{"compound": "GaAlO3", "space_group": "Cm, #8", "system": "neutral oxygen monovacancy (next to 3 Al), supercell of 30 atoms", "method": "DFT-r2SCAN", "computed largest spacing between adjacent energy levels near the Fermi level [eV]": 2.351, "computed E_gap (HOMO-LUMO) [eV]": 2.351, "measured": "GaAlO3 (alloy, R-3c): band gap 6.45 eV (film, XPS energy-loss onset)"}
{"compound": "Ga3TeSe2", "space_group": "Cm", "method": "PBE+D3(BJ)", "volume per atom [A^3/atom]": 26.4}
{"compound": "ordered Sb2Se1.5Te1.5", "space_group": "C2/m, #12", "method": "rev-vdW-DF2", "lattice parameter along the a axis [Å]": 19.81, "lattice parameter b [Å]": 4.189, "c lattice constant [Å]": 7.258, "ρ [g cm⁻³]": 6.143, "⟨d_NN⟩ [Å]": 2.914, "β (conventional cell) [°]": 96.62}
{"compound": "ordered CdS0.5Se0.5(11-20)", "space_group": "P3m1, #156", "system": "thickness t = 10.5 Å", "method": "DFT-HSE06", "computed smallest direct gap [eV]": 2.518}
{"compound": "ordered Cd0.5Zn0.5S0.75Se0.25", "space_group": "Pmm2, #25", "method": "PET-OMat-S (machine-learned potential)", "volume per atom [A^3/atom]": 23.9}
{"compound": "ordered Sn0.5Ge0.5O2(010)", "space_group": "P2_1/c, #14", "system": "thickness t = 9.3 Å", "method": "DFT-PBEsol", "computed electronic band gap [eV]": 1.73}
{"compound": "LiSbTe2", "space_group": "P-3m1", "system": "neutral Te vacancy, 36-atom cell", "method": "DFT-PBEsol", "mean outward NN displacement Δr around the defect [Å]": -0.039, "displacement d_max of the most displaced host atom [Å]": 0.255}
{"compound": "ordered CoGe0.5Si0.5(100)", "space_group": "P2_1, #4", "system": "thickness t = 4.5 Å", "method": "DFT-PBEsol", "work function [eV]": 4.63}
{"compound": "rock-salt lithium chloride", "space_group": "Fm-3m, #225", "system": "lithium-site silver, 1 out of 27", "method": "DFT (LDA)", "remark": "doubtful: it includes the strain energy of another functional's geometry", "substitutional energy [eV]": 3.33}
{"compound": "Cd6TeSSe4", "space_group": "Cm, #8", "method": "MACE-MPA-0 (machine-learned potential)", "formation energy from the elements [eV/atom]": -0.61}
{"compound": "GaAl5N6(10-10)", "space_group": "P31m, #157", "system": "thickness t = 14.1 Å", "method": "HSE06@PBE", "computed electronic band gap [eV]": 4.25}
{"compound": "Sn2Ge2SSe3", "space_group": "Pm", "system": "sheet, 2 layers", "method": "DFT-PBE", "hole effective mass (harmonic mean over directions) [mₑ]": 0.281}
{"compound": "ordered Hf0.5Zr0.5O2(001)", "space_group": "P2_1/m, #11", "system": "thickness t = 14.3 Å", "method": "RPBE", "remark": "doubtful: the cells may differ in a second way, such as a distortion that only some of them made, so their differences needn't come from the stated change", "E_vac − E_VBM [eV]": 5.53}
{"compound": "ordered Sb2S1.5Se1.5", "space_group": "P2/m, #10", "system": "two-dimensional crystal, number of layers: 3", "method": "r2SCAN+D3(BJ)", "electron affinity χ [eV]": 4.92}
{"compound": "ordered Ge0.5Si0.5O2", "space_group": "Cmmm, #65", "system": "oxygen-site nitrogen (next to 1 Ge and 2 Si), 6.25% N doping, +2% biaxial strain in the (001) plane ({001} in the parent tetragonal cell)", "method": "DFT-r2SCAN", "remark": "doubtful", "computed largest spacing between adjacent energy levels near the Fermi level [eV]": 1.716}
{"compound": "ordered ZnS0.8Se0.2", "space_group": "R3m, #160", "system": "zinc-site lithium (site 2 of 5), 20% Li doping", "method": "DFT-PBE", "remark": "doubtful", "total spin moment per cell [μB]": 0.102, "largest single-site spin moment (m_max) [μB]": 0.071}